Crystal	Symmetry	System	expt.	Functional	Remark	Result
Fe2CoAl(1 1 0) surface	No. 123	7.7 Å thick layer	-	BLYP	doubtful: it includes the strain energy of another functional's geometry	surface energy 1.48 J/m²
AuCu3Sn4	P-3m1	-	-	DFT (PBEsol)	-	lattice constant a 4.175 Å; lattice constant c 10.23 Å
ordered In0.5Ga0.5As	No. 31	-	-	DFT (PBEsol)	-	volume 25.4 Å³ per atom
hexagonal La2O3	P-3m1	(10-11) surface, 8.9 Å film	La2O3 (P-3m1): electron affinity 1.9 eV	r2SCAN+rVV10	-	electron affinity 0.83 eV
Ag3In2BiO6	C2/m	-	-	DFT (PBEsol)	doubtful: the cell and its end members may not have kept one structure	energy of mixing from AgInO2 and AgBiO2 in the R-3m structure -8.121 meV/atom
TaNbC2	P-6m2	-	-	PET-OMAD-S (machine-learned potential)	without LO-TO splitting	highest zone-center phonon frequency 656 cm⁻¹
ordered TaAs0.5P0.5(0 1 0) surface	No. 44	6.8 Å thick layer	-	DFT (PBEsol)	-	surface energy 2.73 J/m²
Pd2GeSi	Pmn21	-	-	SevenNet-0 (machine-learned potential)	-	formation energy -0.52 eV per atom
Al3N2As	Imm2	neutral As-on-N antisite, 30-atom cell	-	DFT (PBE)	-	mean outward shift of the defect site's first shell of neighbours 0.381 Å; largest shift of a host atom 0.449 Å
TiNbO4(1 0 0) surface	No. 119	3.9 Å thick layer	-	DFT (r2SCAN)	-	work function 3.85 eV
3C-SiC	F-43m	-	volume 10.35 Å³/atom (diffraction)	DFT (PBEsol)	-	volume 10.4 Å³ per atom
ordered GaP0.5As0.25Sb0.25(0 1 0) surface	No. 8	10.0 Å thick layer	-	DFT-LDA	-	ionization potential 5.08 eV
L12 MnNi3(1 1 1) surface	No. 221	8.1 Å thick layer	-	MEAM (force field)	-	surface energy 1.56 J/m²
BiSbTe3	C2/m	sheet, 1 layer	-	vdW-DF-C09	-	formation energy -0.09 eV per atom
Li2SbNbO6	R-3	-	-	DFT (PBE)	-	lattice constant a 5.195 Å; lattice constant c 13.85 Å; density 4.994 g/cm³; mean distance to the nearest neighbour 1.987 Å; shortest distance between two atoms 1.984 Å
ordered ScIn0.5Ga0.5Si2O7	No. 5	-	-	HSEsol	doubtful: it includes the strain energy of another functional's geometry	energy of mixing from ScInSi2O7 and ScGaSi2O7 in the C2 structure 7.501 meV/atom
La3Sc(1 0 0) surface	No. 44	9.0 Å thick layer	-	DFT (r2SCAN)	-	density of states within about 0.2 eV of the Fermi level 1.557 states/eV per atom
Ga5P4As	Cm	-	-	DFT (PBEsol)	-	shortest distance between two atoms 2.352 Å
ZrTiCS	R3m	(11-20) surface, 8.4 Å film	-	vdW-DF-cx	-	density of states within about 0.2 eV of the Fermi level 0.514 states/eV per atom
TaNb2Al9	No. 71	-	-	MACE-MPA-0 (machine-learned potential)	-	bulk modulus 161 GPa
Al2CTe	No. 160	-	-	DFT-LDA	doubtful: it includes the strain energy of another functional's geometry	formation energy 0.05 eV per atom
Li4Au2GaPb	No. 160	Sn atom occupying a Pb lattice site, sublattice concentration 1/4	-	PBE+D3	-	substitution energy -0.42 eV
ZnAl2O4 spinel	Fd-3m	neutral O vacancy, 28-atom cell, from the pure elements	-	PBEsol+D3(BJ)	doubtful: it includes the strain energy of another functional's geometry	formation energy 6.34 eV
ordered Mg0.2Cd0.2Zn0.6Se(1 0 0) surface	No. 44	6.1 Å thick layer	-	DFT (PBEsol)	-	ionization potential 5.59 eV